Computed values

formula  space group  system  method  result  lab value
Co2 Cr1 Mn5 Mo4  No. 12  -  PBEsol  K0 302 GPa  -
Al1 Rh1 Ta4  No. 97  -  PBEsol  E_form -0.2 eV/atom  -
Ag1 Hf1 Ti1  No. 123  -  MACE-MPA-0 (machine-learned potential)  lowest ω_opt(Γ) (< 0 if imaginary) 61.64 cm-1  -
AsS (arsenic monosulfide)  No. 186  -  HSE06+D3(BJ)  theoretical electronic band gap 0.0 eV  AsS (P21/c): band gap = 2.4 eV (single crystal, photoconductivity threshold)
hexagonal SrNiO3  P63/mmc  -  PBEsol  E_form -1.8 eV/atom  -
K2CuCl3  I4/mmm  -  LDA  theoretical electronic band gap 1.2 eV  -
2H-CuAlO2  P63/mmc  +4.5% shear strain between [1-100] and [0001]  rigid-ion Morse (force field)  elastic strain energy -1.763 meV/atom; τ -1.209 GPa  -
AgCdCO3H  No. 187  -  vdW-DF-cx  theoretical smallest direct gap 2.154 eV  -